Computed values

We ran hybrid DFT (HSE06) on the magnesium tantalum oxide Mg4Ta2O9 in P3c1 and found that its computed direct gap Eg^dir is 6.00 eV and its bandgap calculated with spin–orbit coupling (SOC) is 5.75 eV.
We ran hybrid DFT (HSE06) on CsTe2O6 in R-3m and found that its computed direct gap Eg^dir is 1.79 eV, its bandgap calculated with spin–orbit coupling (SOC) is 1.76 eV, its mass per unit volume is 5.69 g/cm3 and its decomposition energy (negative if stable) is -83 meV/atom. As measured, it has a band gap of 1.36 eV (powder, diffuse reflectance).
We ran hybrid DFT (HSE06) on the rubidium dysprosium silver telluride RbDy2Ag3Te5 in Cmcm (remark: 4f levels left out) and found that its computed direct gap Eg^dir is 1.77 eV and its bandgap calculated with spin–orbit coupling (SOC) is 1.47 eV.
When chalcopyrite CdSiAs2 in I-42d is calculated with hybrid DFT (HSE06), the computed direct gap Eg^dir is 1.43 eV, the bandgap calculated with spin–orbit coupling (SOC) is 1.38 eV, the mass per unit volume is 5.03 g/cm3 and the decomposition energy (negative if stable) is -42 meV/atom. Experimentally, it has a band gap of 1.6 eV, a band gap of 1.55 eV (chalcopyrite) and a density of 5.12 g/cm³ (chalcopyrite, 298 K, X-ray).
When Gd4N2Se3 in C2/m is calculated with hybrid DFT (HSE06), the computed direct gap Eg^dir is 2.24 eV.
We ran hybrid DFT (HSE06) on K2MgZnF6 in Fm-3m and found that its computed direct gap Eg^dir is 8.35 eV.
When the rubidium lithium aluminum hydride Rb2LiAlH6 in P-3m1 is calculated with r2SCANh, the computed direct gap Eg^dir is 3.82 eV, the bandgap calculated with spin–orbit coupling (SOC) is 3.67 eV, the mass per unit volume is 2.41 g/cm3 and the decomposition energy (negative if stable) is -19 meV/atom.
We ran hybrid DFT (HSE06) on KSnAs in P63mc and found that its computed direct gap Eg^dir is 0.91 eV and its bandgap calculated with spin–orbit coupling (SOC) is 0.86 eV. In the lab, it shows an optical gap of 0.65 eV (from a Tauc plot for an indirect gap, at an unstated temperature, by diffuse reflectance).
We ran DFT (r2SCAN) on Ba2NF in R-3m and found that its computed direct gap Eg^dir is 1.20 eV.
When the calcium tantalum oxide Ca3Ta2O8 in I41/a is calculated with hybrid DFT (HSE06), the computed direct gap Eg^dir is 5.87 eV and the bandgap calculated with spin–orbit coupling (SOC) is 5.83 eV.
We ran hybrid DFT (HSE06) on Na3AsS3 in P213 and found that its computed direct gap Eg^dir is 3.51 eV and its bandgap calculated with spin–orbit coupling (SOC) is 3.41 eV.
When Sr2BN2I in P21/m is calculated with DFT (r2SCAN), the computed direct gap Eg^dir is 3.17 eV.